Computed values

According to rVV10, triclinic C₁₀H₂₂MnN₄O₁₆P₄ (space group #2) has a volume per atom of 9.4 Å³/atom. In the lab, C10H22MnN4O16P4 (P-1) shows a volume of 9.59 Å³/atom (291 K, diffraction).

According to PET-OMat-S (machine-learned potential), Ag3NbS2Se2 (space group Cmm2) has a B_0 of 23 GPa.